DFT results

Crystal  Space group  Case  Theory  V/N [A^3/atom]  observed
PbSnTe2  #123  -  GAM  37.6  -
Ti5Si  #65  -  SOGGA11  17.1  -
Pt3CuNiAl3  #107  +2% equibiaxial strain in (100)  PBEsol  14.1  -
Pt10NiPd  #10  -  EAM (force field)  15.1  -
W2MoSe3STe2  P1  P1 order with 38% unlike pairs  r2SCAN+D3(BJ)  21.8  -
BaSiO3  P212121  -3.6% biaxial strain in the (100) plane  PBEsol  15.0  -
scandium tantalate (ScTaO4)  #4  -  PBEsol  10.8  -
C8H7ClO2Ru  P-1  -  r2SCAN+rVV10  11.4  -
ordered Cd0.5Zn0.5Te  #160  -3% equibiaxial strain in (0001)  vdW-DF-cx+U  29.9  -
Co2Ir  #140  -  PBEsol  13.0  -
MgBeZn2Te4  P3m1  -  HSE06  28.4  -
CF4  C2/c  at 2 GPa  vdW-DF2  11.1  CF4 (C2/c) at ambient pressure: volume = 13.28 Å³/atom (diffraction)